Q: What does DFT-PBEsol give for L12 TiCo3 (Pm-3m)?
A: The cell volume per atom is 11.2 Å³/atom.
Experiment gives it a volume of 11.38 Å³/atom (diffraction).

Q: What does PBEsol+U give for hexagonal TiO2 (P6_3/mmc)?
A: The cell volume per atom is 24.8 Å³/atom.
When TiO2 (P42/mnm) is measured, the volume is 10.41 Å³/atom (diffraction).

Q: What does PET-MAD-S 1.6 (machine-learned potential) give for In4AgAl3 (P4/mmm)?
A: The cell volume per atom is 20.6 Å³/atom.

Q: What does PET-OMAD-S+D3(BJ) (machine-learned potential) give for SrTl2P2 (P63/mmc)?
A: The cell volume per atom is 26.0 Å³/atom.

Q: What does DFT-PBEsol give for Fe3Co4Pd (Pm) (+0.75% biaxial strain in the (001) plane)?
A: The cell volume per atom is 11.4 Å³/atom.

Task: estimate the DFT-PBEsol result for cubic Cs3InF6 (Fm-3m).
Answer: cell volume per atom 22.7 Å³/atom

Task: estimate the DFT-PBEsol result for monoclinic Ce2Ru2Al2C (C2/m) (-1% strain applied along the [100] axis).
Answer: cell volume per atom 18.2 Å³/atom

Task: estimate the rVV10 result for triclinic C2Cl16Si6 (P-1) (at 1.5 gigapascals).
Answer: cell volume per atom 22.3 Å³/atom

Task: estimate the DFT (r2SCAN) result for tetragonal RuAuCd2In2 (P4/mmm).
Answer: cell volume per atom 22.3 Å³/atom

Task: estimate the PET-MAD-S 1.6 (machine-learned potential) result for monoclinic Ge2Pb7C3 (Cm).
Answer: cell volume per atom 24.9 Å³/atom

Task: estimate the DFT-PBEsol result for tetragonal Ti2Pt2In (P4/mbm).
Answer: cell volume per atom 16.7 Å³/atom

Q: What does DFT-PBEsol give for Ti3N (P6322)?
A: The cell volume per atom is 13.5 Å³/atom.

Task: estimate the r2SCAN+rVV10 result for orthorhombic C2H6Cl5TaTe (Cmc2_1) (at 2 gigapascals).
Answer: cell volume per atom 15.5 Å³/atom
Experimentally, C2H6Cl5TaTe (Cmc21) at ambient pressure has a volume of 17.25 Å³/atom (100 K, diffraction).

Q: What does r2SCAN+D3(BJ) give for trigonal YFeI (P-3m1)?
A: The cell volume per atom is 26.3 Å³/atom.

Task: estimate the hybrid DFT (HSE06) result for monoclinic Cd2HgS2Te (Cm).
Answer: cell volume per atom 28.6 Å³/atom

Task: estimate the MACE-MPA-0 (machine-learned potential) result for rhombohedral In3Ga4Sb4As3 (R3m) ((0001) in-plane biaxial strain of +2.4%).
Answer: cell volume per atom 30.9 Å³/atom

Task: estimate the DFT (LDA) result for A15 V3Sn (Pm-3n).
Answer: cell volume per atom 14.4 Å³/atom
As measured, it has a volume of 15.44 Å³/atom (diffraction).

Task: estimate the PET-MAD-S 1.6 (machine-learned potential) result for trigonal TiNb3CN3 (P3m1) (-1.2% strain applied along the [11-20] axis).
Answer: cell volume per atom 10.7 Å³/atom

Q: What does DFT (r2SCAN) give for cubic YbPd3B (Pm-3m)?
A: The cell volume per atom is 15.6 Å³/atom.
Measurements on it find a volume of 13.66 Å³/atom (diffraction).

Task: estimate the DFT-PBEsol result for Ag7Al (Fm-3m).
Answer: cell volume per atom 16.5 Å³/atom

Task: estimate the optPBE-vdW result for hexagonal AuInO2 (P6_3/mmc).
Answer: cell volume per atom 15.4 Å³/atom

Q: What does WC give for Na2ZnSnSe4 (I-42m) (at 2 GPa)?
A: The cell volume per atom is 22.1 Å³/atom.

Task: estimate the DFT (r2SCAN) result for Zr4ZnC2Bi (P-6m2).
Answer: cell volume per atom 17.9 Å³/atom

Task: estimate the MACE-MPA-0 (machine-learned potential) result for tetragonal CdGeBi2 (I-42d).
Answer: cell volume per atom 35.7 Å³/atom